First-principles data

Q: What does PBEsol+D3(BJ) give for Ge2CO2 (space group I-4m2, tetragonal) (remark: doubtful: it includes the strain energy of another functional's geometry)?
A: The E_form is -0.70 eV/atom.

Task: estimate the SevenNet-0 (machine-learned potential) result for lautite (CuAsS).
Answer: E_form -0.18 eV/atom
As measured, it has a formation enthalpy of -64.3 kJ/mol (at 298 K, by electromotive force measurements).

Task: estimate the PBE result for LaRu2P2 (space group I4/mmm, tetragonal) (remark: doubtful: it includes the strain energy of another functional's geometry).
Answer: E_form -1.00 eV/atom

Task: estimate the PET-OMat-S (machine-learned potential) result for Zr4C3N (space group Pm-3m).
Answer: E_form -1.19 eV/atom

Task: estimate the PBEsol result for ordered AgCl0.6I0.4 (space group Immm, orthorhombic).
Answer: E_form -0.36 eV/atom

Task: estimate the PBEsol result for ordered Ge0.5Sn0.5O2 (space group C2, monoclinic).
Answer: E_form -1.51 eV/atom

Task: estimate the PBE result for YInAl6O12 (space group P1, triclinic).
Answer: E_form -2.79 eV/atom

Task: estimate the PBE result for D0c Pt3Al (remark: doubtful: it includes the strain energy of another functional's geometry).
Answer: E_form -0.68 eV/atom
When Pt3Al (P4/mbm) is measured, the formation enthalpy is -280 kJ/mol (quoted from the de Boer 1988 and Pretorius 1991 compilations).

Q: What does r2SCAN+D3(BJ) give for an atomically thin sheet of ordered GaTe0.5Se0.5 (space group R3m, rhombohedral) (1 layer)?
A: The E_form is -0.47 eV/atom.

Q: What does PBE give for ZnAuGe2 (space group Pmn21)?
A: The E_form is 0.10 eV/atom.

Task: estimate the optB88-vdW result for WReSe4 (space group Cm, monoclinic) (remark: doubtful: it includes the strain energy of another functional's geometry).
Answer: E_form -0.30 eV/atom

Task: estimate the LDA result for Na6ZnSe4 (space group P63mc) (remark: doubtful: it includes the strain energy of another functional's geometry).
Answer: E_form -1.01 eV/atom